Calculated properties

| Formula | Space group | Case | Theory | Remark | Result | lab value |
|---|---|---|---|---|---|---|
| RbKSn2O3 | R-3m | +1% biaxial strain in the (0001) plane, other dimensions held | HSE06@PBE | - | calculated lowest direct bandgap 1.681 eV | - |
| cadmium diiodide | - | freestanding sheet | HSE06@PBE | - | electron affinity χ 3.6 eV | - |
| potassium tetrachloridoferrate(III) | #14 | non-spin-polarized | r2SCAN meta-GGA | - | a-axis length 7.414 Å; b 9.406 Å; c lattice constant 11.37 Å; crystallographic density D_x 2.422 g cm⁻³; average nearest-neighbor distance ⟨d_NN⟩ 2.294 Å | - |
| ordered In0.25Ga0.25Al0.5Sb | #156 | 10% unlike-species pairs, P3m1 ordering | PBEsol+D3(BJ) | doubtful: it includes the strain energy of another functional's geometry | relative energy vs. the P3m1 ordering with 20% heteroatomic pairs -1.395 meV atom⁻¹ | - |
| Na2LiGa3S3Se3 | #157 | 33% unlike-species pairs, P31m ordering | DFT (PBE) | - | average volume per atom 20 Å^3/atom | - |
| CaBe2Ge2 | #129 | - | WC | doubtful: it includes the strain energy of another functional's geometry | enthalpy of formation -0.3 eV/atom | - |
| NaCo4Sb12 | Im-3 | - | r2SCAN meta-GGA | - | density of states N(E) averaged over approximately E_F ± 0.4 eV 0.364 states/eV per atom | - |
| Cd3Hg3S5Se | P3m1 | -1% biaxial strain in the (0001) plane | PET-OMAD-S (machine-learned potential) | - | ΔE vs. the undeformed cell 1.451 meV atom⁻¹; direction-averaged in-plane stress σ_ip (positive for tension) -0.911 GPa | - |
| boron nitride | #42 | biaxially strained by +1.5% in the (010) plane | DFT-LDA | - | wavenumber of the lowest-lying optical phonon at the Brillouin zone centre (negative if imaginary) 764.1 cm-1 | - |
| hafnium germanate | #109 | - | PBEsol+U | - | average electron effective mass 0.32 m₀ | - |
| cadmium pyroantimonate | #227 | biaxially strained by -3% in the (001) plane | DFT (PBE) | - | crystallographic density D_x 7.017 g cm⁻³; average nearest-neighbor distance ⟨d_NN⟩ 2.047 Å; min. O–1NN distance 1.961 Å; distance from O to its farthest first-shell neighbor 2.236 Å; (001) out-of-plane strain 2.449 % | - |
| TiGeN2O | #9 | applied [001]–[100] shear of +2.25% | GLLB-SC | - | average electron effective mass 2.29 m₀ | - |
| GeSiCSn | #25 | - | DFT (PBE) | - | density of states N(E) averaged over approximately E_F ± 0.2 eV 0.369 states/eV per atom; average Fermi velocity 7.178 10⁵ m/s | - |
| AuGaNI | #160 | - | rSCAN | doubtful: it includes the strain energy of another functional's geometry | enthalpy of formation 0.2 eV/atom | - |
| WMo2ReS8 | #25 | - | GFN1-xTB (tight binding) | doubtful: it relaxed to a cell whose proportions differ from the given one's by over 8% | bulk modulus B_0 54 GPa | - |
| Zr2CB | P4/mmm | - | DFT (PBEsol) | - | wavenumber of the lowest-lying optical phonon at the Brillouin zone centre (negative if imaginary) 193.0 cm-1 | - |
| CoFe2 | Fmmm | -3% biaxial strain in the (001) plane, other dimensions held | r2SCAN meta-GGA | - | calculated E_gap 0.0 eV | - |
| SnSiGe | #8 | - | r2SCAN+SOC | doubtful: it includes the strain energy of another functional's geometry | enthalpy of formation 0.1 eV/atom | - |
| LiAgGeO3 | #25 | uniaxial strain ∥ [001]: +0.5% | HSE06@PBE | - | calculated lowest direct bandgap 2.532 eV | - |
| PdPt3Ge4 | #6 | - | rVV10 | - | density of states N(E) averaged over approximately E_F ± 0.2 eV 0.275 states/eV per atom | - |
| Cr2NbMoN4 | #156 | biaxially strained by +1.5% in the (0001) plane | PET-OMat-S (machine-learned potential) | - | average volume per atom 10 Å^3/atom | - |
| ScGa2In3N6 | #12 | - | r2SCAN meta-GGA | - | calculated lowest direct bandgap 1.962 eV | - |
| Ti2GeO3 | #187 | - | DFT (PBEsol) | - | a-axis length 2.850 Å; c lattice constant 9.296 Å; crystallographic density D_x 5.495 g cm⁻³; average nearest-neighbor distance ⟨d_NN⟩ 2.140 Å | - |
| Ni2In3 | #164 | - | DFT (PBEsol) | - | enthalpy of formation -0.2 eV/atom | formation enthalpy -104 kJ/mol (at 298 K) |